DFT results

ZnCoRhTi [F-43m] (under 20 GPa pressure) was studied in HSE06, where its V/N equals 12 Å³ per atom.

Within rVV10, HgCdSb$_{4}$S$_{8}$ [C2/m] is found to have a V/N of 25 Å³ per atom.

Within PBEsol, In$_{2}$RbCsI$_{4}$ [C2] is found to have a V/N of 46 Å³ per atom.

Within LDA, Al$_{3}$N$_{2}$Sb [I-4m2] is found to have a V/N of 15 Å³ per atom.

Within PBEsol, K$_{3}$Cs$_{5}$S$_{2}$Se$_{2}$ [Cm] ([100] axis strained uniaxially by +1.2%) is found to have a V/N of 42 Å³ per atom.

B2 potassium hydride was studied in PBEsol, where its V/N equals 19 Å³ per atom. Experimentally, KH (Fm-3m) has a volume of 23.15 Å³/atom (diffraction).

WSi$_{5}$C$_{6}$ [P3m1] was studied in HSE06, where its V/N equals 11 Å³ per atom.

Ba$_{2}$SiSe$_{5}$ [Cm] was studied in r2SCAN, where its V/N equals 31 Å³ per atom.

Sc2PdAuAg2 [Amm2] was studied in HSEsol, where its V/N equals 18 Å³ per atom.

Tl$_{4}$CdP$_{4}$S [R3m] (under 0.5 GPa pressure) was studied in r2SCAN, where its V/N equals 27 Å³ per atom.

Within r2SCAN, MgSn2Se3 [P-3m1] is found to have a V/N of 25 Å³ per atom.

Within PET-OMat-S (machine-learned potential), LaNbO$_{4}$ (lanthanum orthoniobate) [I4$_{1}$/a] is found to have a V/N of 15 Å³ per atom. Measurements on LaNbO4 (C2/c) find a volume of 13.85 Å³/atom (diffraction).

Within SevenNet-l3i5 (machine-learned potential), Ti$_{2}$O (dititanium monoxide) [P4$_{2}$/mnm] is found to have a V/N of 12 Å³ per atom.

Within PBEsol, MgCd3O4 [P-43m] is found to have a V/N of 15 Å³ per atom.

Within r2SCAN, MgTlO6I [P312] is found to have a V/N of 12 Å³ per atom.

Within MS-B86bl, BaCaAg2Zn2 [P-3m1] is found to have a V/N of 26 Å³ per atom.